NaPt2O4 [P-1] by r2SCAN+rVV10 → net moment 0.00 μB/atom
Sr2Bi2O5 [Pnma] by r2SCAN → net moment 0.00 μB/atom
Hg4MnSe5 [R3m] by r2SCAN+rVV10 → net moment 0.00 μB/atom
ordered Mg0.5Cd0.5GeP2 [I-4] by r2SCAN+rVV10 → net moment 0.00 μB/atom
dilithium cuprate (Li2CuO2) [Immm] by r2SCAN+rVV10 → net moment 0.00 μB/atom; vs observed: saturation moment per atom = 0.198 μB (single crystal, in a saturating field, 1.45 K, pulsed-field magnetization to 60 T)
ScUS3 [Cmcm] by r2SCAN+rVV10 → net moment 0.00 μB/atom
CrMoO4F4 [Amm2] by r2SCAN+rVV10 → net moment 0.00 μB/atom
LuCoGa5 [P4/mmm] by r2SCAN → net moment 0.00 μB/atom
CeRe4B4 [P42/n] by r2SCAN → net moment 0.11 μB/atom
silver metaantimonate (AgSbO3) [Im-3] by r2SCAN → net moment 0.00 μB/atom
MnFeO3 [P-1] by r2SCAN+U → net moment 0.20 μB/atom
Na3Li6Ba2Mg2 [P6/mmm] by r2SCAN → net moment 0.00 μB/atom
FeB-type YNi [Pnma] by PBE → net moment 0.00 μB/atom
CeGa2 [P6/mmm] by r2SCAN → net moment 0.35 μB/atom; vs observed: saturation moment per atom = 0.4667 μB
KAgS [P4/nmm] by r2SCAN+rVV10 → net moment 0.00 μB/atom
NaCuSc2S4 [R3m] by r2SCAN → net moment 0.00 μB/atom
Ca2MnN3 [C2/c] by PBE → net moment 0.00 μB/atom
TiTa2S6 [P-31m] by PBE → net moment 0.00 μB/atom
Ag2MnGaTe4 [P2221] by r2SCAN → net moment 0.50 μB/atom
TlBa2BiO6 [Fm-3m] by r2SCAN → net moment 0.00 μB/atom
BaSrSnO4 [C2/m] by r2SCAN → net moment 0.00 μB/atom
Eu3Y3O2N4 [P4/mmm] by r2SCAN (remark: the magnetic order is undecided) → net moment 0.00 μB/atom
Mg3TaO3F5 [Pmm2] by r2SCAN → net moment 0.00 μB/atom
CsInTe2 [I4/mcm] by r2SCAN+rVV10 → net moment 0.00 μB/atom
Na5LaP8O24 [P422] by r2SCAN → net moment 0.00 μB/atom
Li2Y3Mn2Te8 [R-3m] by PBE → net moment 0.60 μB/atom
CoAl(BO3)2 [R-3] by PBE → net moment 0.00 μB/atom
PaVF6 [Fm-3m] by r2SCAN+U → net moment 0.50 μB/atom
Ta2O2N [P-3m1] by r2SCAN+rVV10 → net moment 0.00 μB/atom
YPtP [P63/mmc] by r2SCAN → net moment 0.00 μB/atom
Rb3(OH)3·2H2O [Cm] by r2SCAN+rVV10 → net moment 0.00 μB/atom
Ba2BiI [R-3m] by r2SCAN+rVV10 → net moment 0.00 μB/atom